Simulation summary

| Crystal | Space group | System | Theory | Remark | Result | experimental value |
|---|---|---|---|---|---|---|
| CaMgAuI5 | C2/m | ion: Mn2+ | r2SCAN+U, scaled to measurement | - | r2SCAN+U-derived photon energy of Mn(II) emission 1.82 eV | - |
| HePd7Al12 | P3m1 | no spin | DFT (r2SCAN) | - | theoretical density 5.48 g/cc; cohesive energy 4.20 eV/atom; density of states at the Fermi level 0.189 per eV per atom | - |
| V3O | P42/mnm | - | DFT (r2SCAN) | - | net spin moment 0.00 μB per atom | - |
| Ba4Sr3IClF12 | P-6 | - | DFT (r2SCAN) | - | net spin moment 0.00 μB per atom | - |
| NaSnP | P3m1 | - | the RPA on parting layers (on PBEsol's orbitals, with r2SCAN+rVV10's spacing and relaxation) | - | exfoliation energy in the random phase approximation 64.0 meV/Å² | - |
| Mg6SeS5 | C2/m | - | DFT (r2SCAN) | - | static dielectric constant for point-charge screening 15.3 | - |
| ordered Mg0.5Hg0.5Te (102) surface | I-42d | - | r2SCAN+rVV10 | - | E_surf 0.36 J m-2 | - |
| BaSrGeO4 | P2_12_12_1 | - | DFT (r2SCAN) | - | formation energy per atom -2.74 eV/atom | - |
| C14 YRu2 (10-10) surface | - | - | DFT (r2SCAN) | - | workfunction 3.14 eV | - |
| YOsB2 | Pnma | - | DFT (r2SCAN) | - | bulk modulus 215 GPa | - |
| Sc2V3Si4 | Pnma | - | DFT (r2SCAN) | - | bulk modulus 151 GPa | - |
| (COS)2(CO2)9 | P-1 | - | r2SCAN+rVV10 | - | net spin moment 0.00 μB per atom | - |
| Na2Cr2O7 (001) surface | P-1 | NSP calculation | DFT (r2SCAN) | - | E_surf 0.17 J m-2 | - |
| TaMoS4 | Pmma | - | DFT (r2SCAN) | - | formation energy per atom -1.08 eV/atom | - |
| BaPbBiSbO6 | P2_1 | - | hybrid DFT (HSE06) | - | calculated bandgap energy 3.06 eV | - |
| Na4HgTe2 | P4/mmm | (201) surface | r2SCAN+rVV10 | - | E_surf 0.33 J m-2 | - |
| YGaSn2 (010) surface | Cmcm | - | DFT (r2SCAN) | - | workfunction 4.53 eV | - |
| Sr2Si3O8 | P2_1/c | - | DFT (r2SCAN) | - | theoretical density 3.43 g/cc; decomposition energy ΔE_d (compound minus competing phases) 40 meV/atom; cohesive energy 6.27 eV/atom | - |
| ordered Hf0.2Ti0.8N | I4/m | - | DFT (r2SCAN) | - | elastic shear modulus 181 GPa; tensile modulus 449 GPa | Hf0.2Ti0.8N (alloy, Fm-3m): Young's modulus = 447 GPa (film, Berkovich nanoindentation) |
| ScHf2CN2 | P4/nmm | - | DFT (r2SCAN) | - | theoretical density 10.35 g/cc; decomposition energy ΔE_d (compound minus competing phases) 13 meV/atom; cohesive energy 7.44 eV/atom; density of states at the Fermi level 0.18 per eV per atom | - |
| monoclinic Gd2O3 | C2/m | (20-1) surface | DFT (r2SCAN) | - | ionisation energy 6.09 eV | - |
| Hf3Ta5C6N3 | P-31m | - | DFT (r2SCAN) | - | average volume per atom 11.8 Å³/atom | - |
| LaY3Hf2Ta2N10 | P1 | - | DFT (r2SCAN) | - | elastic shear modulus 111 GPa; tensile modulus 276 GPa | - |
| Ra2PO2N2H | Pnma | - | r2SCAN+rVV10 | - | theoretical density 7.38 g/cc; decomposition energy ΔE_d (compound minus competing phases) -35 meV/atom; cohesive energy 4.93 eV/atom | - |
| Co3MnSe2S6 | R-3 | - | DFT (r2SCAN) | - | elastic shear modulus 53 GPa; tensile modulus 135 GPa | - |
| ThHfN2 | R-3m | - | DFT (r2SCAN) | - | ⟨γ⟩_Wulff 1.49 J m-2; proportion of the equilibrium particle surface occupied by the dominant facet type 86 %; flatness of the equilibrium crystal shape 1; elongation of the crystal's equilibrium form 1.03; E_f of a 5 nm nanoparticle -1.614 eV/atom | - |
| NiPt2 | P-3m1 | - | DFT (PBEsol) | - | theoretical density 18.09 g/cc; decomposition energy ΔE_d (compound minus competing phases) 33 meV/atom; density of states at the Fermi level 1.62 per eV per atom | - |
| bixbyite Al2O3 | Ia-3 | compare: structure | LDA against the same structure relaxed again | - | LDA energy relative to the lower-energy structure reported for its trial 40 meV/atom | - |
| BaCaSiO4 | Pnma | - | DFT (r2SCAN) | - | calculated bandgap energy 5.07 eV | - |
| Fe5Al2Ge (001) surface | P4/nmm | - | DFT (r2SCAN) | - | E_surf 1.26 J m-2 | - |
| Hf2Zr4C4O3 (001) surface | P2_1/m | - | DFT (PBEsol) | - | workfunction 4.81 eV | - |
| Sm18Si4As17 (0001) surface | R-3m | - | PET-MAD, on structures that it relaxed and DFT didn't | on (0001), next to Si | E_ads(dissociated H2O, adjacent fragments, MLIP//MLIP) -0.95 eV | - |